Calculated properties

## SrMgCu2Cd2 (P-3m1, #164)
r²SCAN results
density ρ: 5.824 g/cm3
⟨d_NN⟩: 2.820 Å
a: 4.543 Å
unit-cell parameter c: 7.398 Å
average Cd-site bond length (7 nearest neighbors): 2.798 Å

## potassium hexafluoroarsenate (R-3, #148)
r²SCAN results
density ρ: 3.429 g/cm3
⟨d_NN⟩: 1.880 Å
a: 7.304 Å
unit-cell parameter c: 7.170 Å
average As-site bond length (6 nearest neighbors): 1.740 Å
experimental value: a = 7.348, c = 7.274 Å (291 K, diffraction)

## Sr2HgO3 (I4/mmm, #139)
HSE results
density ρ: 7.212 g/cm3
⟨d_NN⟩: 2.400 Å
a: 3.622 Å
unit-cell parameter c: 14.88 Å
average Hg-site bond length (6 nearest neighbors): 2.514 Å

## GeSe2 (R-3m)
rVV10 results
density ρ: 5.420 g/cm3
⟨d_NN⟩: 2.639 Å
a: 3.724 Å
unit-cell parameter c: 17.65 Å
average Ge-site bond length (6 nearest neighbors): 2.639 Å
experimental value: GeSe2 (amorphous): density 4.22 g/cm³

## CuAgSi2N2O2 (Pm, #6)
r²SCAN results
density ρ: 4.570 g/cm3
⟨d_NN⟩: 1.747 Å
a: 5.277 Å
unit-cell edge length b: 2.921 Å
unit-cell parameter c: 6.794 Å
interaxial angle β in the conventional cell: 93.84 deg

## Sc2MgS4 (R3m, #160)
r²SCAN results
density ρ: 2.531 g/cm3
⟨d_NN⟩: 2.491 Å
a: 4.113 Å
unit-cell parameter c: 32.56 Å
mean distance between the S site and its first-shell neighbors: 2.554 Å

## In2AlAs3 (P63mc)
r²SCAN results
density ρ: 5.022 g/cm3
⟨d_NN⟩: 2.548 Å
a: 4.203 Å
unit-cell parameter c: 20.80 Å
average As-site bond length (4 nearest neighbors): 2.584 Å

## KAgSO4 (I-4, #82)
r²SCAN results
density ρ: 3.073 g/cm3
⟨d_NN⟩: 1.771 Å
a: 5.885 Å
unit-cell parameter c: 7.583 Å
average K-site bond length (4 nearest neighbors): 2.654 Å